Computed values

1. In3 N6 Sc2 Y1 (Cm, No. 8): PET-OMat-S (machine-learned potential) frequency of the lowest Γ-point optical mode (negative values denote imaginary frequencies) 97.30 cm^-1
2. Mo1 S8 W3 (Imm2, No. 44): PET-MAD-S 1.6+D3(BJ) (machine-learned potential) volume 17.9 Å³ per atom
3. magnesium telluride (P63/mmc, No. 194), at 4 GPa: HSE06@PBE calculated E_g (direct) 1.347 eV [experimental value: MgTe (F-43m) at ambient pressure: band gap 3.5 eV (quoted in the Experimental column of Table 1)]
4. C5 Nb2 Si4 (R-3m, No. 166): rVV10 DOS within ~0.4 eV of E_F 0.217 states/eV per atom
5. HgPbSe2 (P4mm), at 2 GPa: DFT (PBE) (remark: doubtful) DOS within ~0.2 eV of E_F 0.319 states/eV per atom, average v_F 6.590 10⁵ m/s
6. Co1 Mn1 O6 Sr2 (P4/mmm, No. 123), -1.6% biaxial strain in the (100) plane: MACE-MPA-0 (machine-learned potential) volume 11.5 Å³ per atom
7. Gd2Ru3Ga9 (Cmcm): PBE+U a-axis lattice constant 12.96 angstrom, b 7.598 angstrom, cell parameter along the c axis 9.779 angstrom
8. magnesium germanium nitride (P21/c, No. 14), +2% biaxial strain in the (010) plane: revTPSS calculated E_g 2.36 eV [experimental value: MgGeN2 (Pna21): band gap 4.28 eV (film, optical transmittance)]
9. Pt1 S1 Se1, 2D sheet: HSE06@PBE (remark: doubtful) ionization potential 6.89 eV
10. Al1 Ga1 (Aem2, No. 39): DFT (PBE) calculated E_g 0.00 eV
11. Mn2CoPt (P4/mmm): TPSS volume 13.1 Å³ per atom
12. Na3SbS4 (I-43m): PET-MAD-S 1.6 (machine-learned potential) volume 22.9 Å³ per atom [experimental value: Na3SbS4 (P-421c): volume 23.39 Å³/atom (diffraction)]